orthorhombic beryllium silicon nitride
functional: r²SCAN
shear modulus: 188 GPa
Young's modulus: 446 GPa

Cu2ZnSiTe2Se2 in C2, Fe on Si's site
functional: the study of a defect (r²SCAN, against HSE06's band edges)
defect's formation energy in mid-gap, under the growth that favours it: 0.27 eV

monoclinic TiNb5C4 in C2/m, no. 12
functional: r²SCAN
volume: 12.8 Å³ per atom

LaAgTiO4 in P4/nmm
functional: r²SCAN
formation energy: -2.81 eV per atom

Y4N3 in R-3m
functional: r²SCAN+D4
elongation of the equilibrium shape: 1
flatness of the equilibrium shape: 1.12
mean surface energy of the equilibrium shape: 1.26 J/m²
formation energy of a 5 nm particle: -1.527 eV per atom

AgAl3As2Te2 in Cmm2
functional: HSE06 with spin-orbit coupling where it matters, averaged at 300 K, over all directions
mean hole mass in HSE06: 0.59 mₑ

monoclinic MgCrO4 (magnesium chromate) in C2/m, no. 12
functional: r²SCAN
magnetic moment: 0.00 μB per atom

paraelectric antimony sulfoiodide
functional: r²SCAN+rVV10
volume: 30.1 Å³ per atom
experiment: volume 29.73 Å³/atom (diffraction)

inverse perovskite Eu3SnO
functional: r²SCAN
largest atomic moment: 6.68 μB
magnetisation: 1.95 T
size of the spin polarisation at Fermi level: 97 %
lead of parallel spins over the best other order: 27 meV per magnetic atom

monoclinic Ba2Mg3F10 in C2/m, no. 12
functional: r²SCAN+rVV10
volume: 13.0 Å³ per atom

monoclinic Sc4Te5Se in C2/m, no. 12
functional: r²SCAN+rVV10
bulk modulus: 42 GPa

orthorhombic La5Au2As in Pbam, no. 55, (210) slab
functional: r²SCAN+rVV10
surface energy: 0.96 J/m²

SrCu4P3 in P4/mmm
functional: r²SCAN
magnetic moment: 0.00 μB per atom

rhombohedral LuScO2 in R-3m, no. 166
functional: r²SCAN
magnetic moment: 0.00 μB per atom

monoclinic Mo6Fe3NiN2 in P21, no. 4, (100) slab
functional: PET-MAD, on structures that it relaxed and DFT didn't
remark: on (100), N next to Fe and Mo, H to Fe, Mo and Ni
energy of NH3's fragments side by side by a learned potential, which relaxed the structures: -2.54 eV

triclinic Mg2Zr5O12 in P1, no. 1
functional: r²SCAN, an upper bound
depth of the polar well: 136.0 meV per atom
barrier to reversing the polarisation: 136.0 meV per atom